DFT results

[optB86b-vdW] ZrSnS4 (P2/m), two-dimensional crystal, 4-layer slab: electron affinity = 6.56 eV
[PBEsol] HfSnS4 (C2/m), two-dimensional crystal, 3-layer slab: electron affinity = 6.46 eV
[rVV10] PbBr2 (P63mc), two-dimensional crystal, 3-layer slab (remark: doubtful): electron affinity = 4.55 eV
[LDA] Pb2TiSnO6 (Amm2), (010) surface, 8.0 Å film: electron affinity = 3.62 eV
[r2SCAN] MgCdZn2O4 (Amm2), (010) slab, 7.9 Å thick film: electron affinity = 5.62 eV
[r2SCAN] LiAsSe2 (C2/m), (110) surface, 10.8 Å film (remark: doubtful: the cells may differ in a second way, such as a distortion that only some of them made, so their differences needn't come from the stated change): electron affinity = 4.26 eV
[PBEsol] SnO, two-dimensional crystal: electron affinity = 2.52 eV
[PBE] InGaAsSb (R3m), (11-20) slab, 8.6 Å thick film: electron affinity = 3.91 eV
[rVV10] SnGeBi4Te8 (P-1), two-dimensional crystal, 1-layer-thick film: electron affinity = 4.49 eV
[LAK] ferroelectric NaNO2, (100) slab, 8.9 Å thick film: electron affinity = 3.05 eV
[PBE+rVV10L] ReVS3Te (Pmn21), sheet, 2 layers (remark: doubtful): electron affinity = 3.83 eV
[rVV10] baddeleyite-type TaNO, (001) slab, 10.3 Å thick film: electron affinity = 5.27 eV
[RPBE] As2Se3, As_Se^{×} defect (site 1 of 2) in a sheet, simulation box of 30 atoms: electron affinity = 4.40 eV
[PBE] HfSiO4 (P63mc), (10-10) slab, 5.1 Å thick film: electron affinity = 3.13 eV
[revPBE] ordered Mg0.5Hg0.5S (R3m), (11-20) slab, 4.1 Å thick film: electron affinity = 3.38 eV
[revTPSS] Bi3SbS6, two-dimensional crystal (remark: doubtful): electron affinity = 5.28 eV
[HSE06] ZnSe, (110)-oriented film, approximately 8 Å thick, with O on the outermost Se sites: electron affinity = 4.37 eV
[PBEsol] MgSiO3, (100)-oriented film, ~12 Å thick, indexed on the ordered crystal's axes, outermost O replaced by S: electron affinity = 3.43 eV
[PBE] wurtzite GaP, (10-10) slab, 13.5 Å thick film: electron affinity = 3.85 eV [lab value: GaP (F-43m): electron affinity 4 eV (300 K)]
[HSE06] MoSSe, sheet (remark: doubtful): electron affinity = 4.17 eV
[r2SCAN+D3(BJ)] h-MgO (P63/mmc), (11-20) surface, 8.8 Å film: electron affinity = 1.94 eV [lab value: MgO (Fm-3m): electron affinity 1 eV]
[LDA] SnPbSeTe (P4/nmm), (100) slab, 8.8 Å thick film: electron affinity = 4.07 eV
[r2SCAN] NaAlGe (P4/nmm), (100) slab, 8.3 Å thick film: electron affinity = 3.12 eV
[PBE] rock-salt CdS (Fm-3m), (001) surface, 5.4 Å film: electron affinity = 4.34 eV [lab value: CdS (P63mc): electron affinity 4.8 eV (single crystal, photoemission)]